Computed values

crystal & space group & case & functional & remark & result & observed \\
\hline
GaAl₂N₂As & #119 & - & rev-vdW-DF2 & - & E_f -0.61 eV/atom & - \\
K2Ag2SeTe & P4mm & +2% biaxial strain in the (001) plane, other dimensions held & DFT-PBEsol & without LO-TO splitting & maximum zone-center phonon frequency (no LO-TO splitting) 133 cm-1 & - \\
In₃Al₃N₄Sb₂ & #156 & - & rSCAN & doubtful: it includes the strain energy of another functional's geometry & E_f -0.14 eV/atom & - \\
Y₃GaN₄ & #156 & - & PET-OMat-S (machine-learned potential) & - & V/N 16.6 Å³/atom & - \\
ordered Sc₀.₅Ga₀.₅N & #123 & uniaxial [100] strain of -0.8% & DFT-r2SCAN & - & V/N 10.5 Å³/atom & - \\
YInN₂ & #8 & (010) biaxial strain, ε = +2.4% & DFT-PBEsol & - & harmonic mean of the directional hole effective masses 0.543 m_0; ⟨σ∥⟩ (tension positive) 7.752 GPa & - \\
Li2NbSbO6 & R3 & - & HSE06@PBE & - & calculated electronic band gap 4.83 eV & - \\
Ga4TeSe3 & P3m1 & - & PET-OMat-S+D3(BJ) (machine-learned potential) & - & lowest zone-center optical phonon frequency (negative if imaginary) 12.46 cm-1 & - \\
W₂MoO₉ & #65 & (010) biaxial strain, ε = -3% & HSE06@PBE & - & calculated direct band gap 2.598 eV & - \\
ordered Mg₀.₅Zn₀.₅O & #12 & uniaxial [010] strain of +2% & PBE0 & - & calculated direct band gap 4.478 eV & Mg0.5Zn0.5O (alloy, P63mc): band gap = 4.5 eV (film) \\
MnFe₂Pt₃Ni₆ & #25 & - & DFT-PBEsol & - & lattice constant a 3.628 Å; unit-cell parameter b 3.653 Å; lattice parameter c 10.86 Å; D_calc 12.74 g/cm^3; mean nearest-neighbour (NN) spacing 2.515 Å; minimum first-shell coordination distance d_min of Fe 2.432 Å & - \\
Cs₂Cd₂Br₃Cl₃ & #166 & - & PBE0@PBE & - & calculated electronic band gap 2.95 eV & - \\
α-LiAlO₂ & - & - & GW (G₀W₀@PBE) & - & calculated direct band gap 9.019 eV & - \\
Sn2SeS3 & - & sheet & HSE06@PBE & - & calculated electronic band gap 1.94 eV & - \\
MnFe₂Al & #139 & (100) biaxial strain, ε = +1.5% & DFT-r2SCAN & - & calculated electronic band gap 0.00 eV & - \\
Pd6Ge2Si & P-6 & - & rSCAN & doubtful: it includes the strain energy of another functional's geometry & E_f -0.58 eV/atom & - \\
VSnSe₄ & #164 & - & PBE+D3(BJ) & - & density of states within about 0.2 eV of the Fermi energy 0.435 states/eV per atom; near-EF spin polarization 69.95 %; maximum site-projected spin moment 1.283 μB & - \\
TiVO4 & Imm2 & - & HSE03 & - & maximum site-projected spin moment 0.811 μB & - \\
Sn2PtSe6 & P-3m1 & at 1.5 GPa & PBE+D3(BJ) & - & calculated electronic band gap 0.00 eV & - \\
Hf₃WCN₃ & #99 & - & PET-OMAD-S (machine-learned potential) & - & bulk elastic modulus 269 GPa & - \\
NaHV₂O₆ & #146 & - & vdW-DF-C09 & - & V/N 10.6 Å³/atom & - \\
PbZrO₃ & #38 & - & DFT-r2SCAN & - & lattice constant a 4.138 Å; unit-cell parameter b 5.896 Å; lattice parameter c 6.023 Å; D_calc 7.831 g/cm^3; mean nearest-neighbour (NN) spacing 2.101 Å; minimum first-shell coordination distance d_min of Pb 2.354 Å & a = 4.134, b = 5.89, c = 5.897 Å (diffraction, on the paper's own axes); PbZrO3 (Pbam): density = 8.3 g/cm³ \\
Tl3AsSe3 & R3m & - & HSE06@PBE & - & calculated direct band gap 1.215 eV & band gap = 1.3 eV \\
BaCaTiO₄ & #107 & - & DFT-PBEsol & - & calculated direct band gap 2.000 eV & - \\